Simulation summary

monoclinic NbAlSr2O6 (C2/m, #12) by PBEsol => formation energy per atom -3.10 eV per atom
trigonal RhIrBaO6 (P312, #149) by optPBE-vdW => formation energy per atom -1.46 eV per atom
YSn2 (P6/mmm) by r²SCAN-L => formation energy per atom -0.31 eV per atom; vs measured: YSn2 (Cmcm): formation enthalpy -195 kJ/mol (give or take 0.043, at room temperature, by calorimetry)
orthorhombic Co2Cr2NbTa (Imm2, #44) by PET-OMat-S (machine-learned potential) => formation energy per atom -0.13 eV per atom
monoclinic PS3F (Pc, #7) by r²SCAN (remark: doubtful: it includes the strain energy of another functional's geometry) => formation energy per atom -0.73 eV per atom
MnCrSi2 (P21) by r²SCAN => formation energy per atom -0.25 eV per atom
tetragonal Al2ZnNi3 (P4/mmm, #123) by PET-OMat-S (machine-learned potential) => formation energy per atom -0.52 eV per atom
monoclinic Ru7Cr3 (C2/m, #12) by SevenNet-0 (machine-learned potential) => formation energy per atom 0.03 eV per atom